In4(P2S6)3 [P21/c, monoclinic] by HSEsol -> average volume per atom 22.8 A^3/atom [lab value: volume 22.39 Å³/atom (diffraction)]